InScAl₂N₄ (R3̄m) / DFT-PBEsol / compression modulus 224 GPa
germanium (Ge) / PET-OMAD-S (machine-learned potential) / compression modulus 63 GPa [expt.: bulk modulus = 77 GPa (298 K)]
rock-salt ScP (Fm-3m) / DFT (r2SCAN) / compression modulus 102 GPa
In3As2Sb (I-4m2) / DFT-PBEsol / compression modulus 51 GPa
CdHg₃S₄ (Cm) / PET-OMAD-S (machine-learned potential) / compression modulus 59 GPa
MgCdHgS₃ (P3m1) / DFT-PBEsol / compression modulus 60 GPa
CsI (Fm-3m) / revTPSS / compression modulus 8 GPa [expt.: CsI (cesium chloride, Pm-3m): bulk modulus = 12.9 GPa (single crystal, from stiffness constants)]
CaAuSb (F4̄3m) / DFT-PBEsol / compression modulus 66 GPa
TaNbC₂ (P6̄m2) / DFT-PBEsol / compression modulus 261 GPa
CuAu-ordered InGaP2 (P-4m2), +1% biaxial strain in the (001) plane / DFT-PBEsol / compression modulus 71 GPa
NaTl-type LiZn / PET-OMAD-S (machine-learned potential) / compression modulus 47 GPa
zinc metasilicate (ZnSiO₃) (R3̄c) / DFT-PBEsol / compression modulus 126 GPa [expt.: ZnSiO3 (high-pressure P21/c clinopyroxene): bulk modulus = 68 GPa (K0 of high-pressure phase)]
NbWMoNi (F4̄3m) / DFT (LDA) / compression modulus 264 GPa
Ti3Sb (Pm-3n) / PET-OMAD-S (machine-learned potential) / compression modulus 111 GPa
HfTiC₂ (I4₁/amd) / DFT-PBEsol / compression modulus 253 GPa
rock-salt hafnium mononitride, at 12 GPa / DFT-PBEsol / compression modulus 345 GPa [expt.: HfN (Fm-3m) at ambient pressure: bulk modulus = 260 GPa]
TaNb₃ (Fm3̄m) / PET-OMAD-S (machine-learned potential) / compression modulus 154 GPa
Pb2SnSTe2 (P-3m1) / DFT (LDA) / compression modulus 54 GPa
Cu₂SiO₃ (Cmc2₁) / PET-OMAD-S (machine-learned potential) / compression modulus 61 GPa
ScAu (Pm3̄m) / DFT-PBEsol / compression modulus 117 GPa
AlB2-type tantalum diboride / DFT-PBEsol / compression modulus 320 GPa [expt.: bulk modulus = 336.3 GPa (AlB2-type hexagonal, powder, equation of state from high-pressure X-ray diffraction)]
BaMg₂Sb₂ (P3̄m1) / DFT-PBEsol / compression modulus 40 GPa
WVSi₄ (P4/mmm) / PET-OMAD-S (machine-learned potential) / compression modulus 194 GPa
AlB₂N₂P (P3m1) / DFT-PBEsol / compression modulus 202 GPa
CdZnS2 (P-4m2) / DFT-PBEsol / compression modulus 70 GPa
Al₂SbP (P4̄m2) / DFT-PBE / compression modulus 63 GPa
NaCl-type magnesium selenide / DFT-PBEsol / compression modulus 65 GPa [expt.: bulk modulus = 62.8 GPa (powder, energy-dispersive X-ray diffraction under pressure)]
ZrTaNb₂N₄ (P6̄m2) / DFT-PBEsol / compression modulus 325 GPa
HfRuPdSi₂ (I4̄m2) / DFT-PBEsol / compression modulus 202 GPa
niobium monocarbide (NbC) (P6₃/mmc) / DFT-PBEsol / compression modulus 316 GPa [expt.: NbC (Fm-3m): bulk modulus = 300 GPa (ultrasonic)]
TaMo₂Pt (P4₂/mmc) / DFT-PBEsol / compression modulus 272 GPa
Al₂PAs (P3m1) / DFT-PBEsol / compression modulus 79 GPa